## wulfenite (MoO4Pb)
r2SCAN0 results
remark: the highest of several in any direction
ωLO(Γ): 939 cm^-1

## CaC2 in I4/mmm
HSE06 results
volume per atom: 16.0 Å^3/atom
experiment: CaC2 (P-1): volume = 16.32 Å³/atom (diffraction)